Simulation summary

PW91 run on cuprite Cu2O finished: atomic volume = 13.3 A^3/atom; vs experiment: volume = 12.96 Å³/atom (diffraction)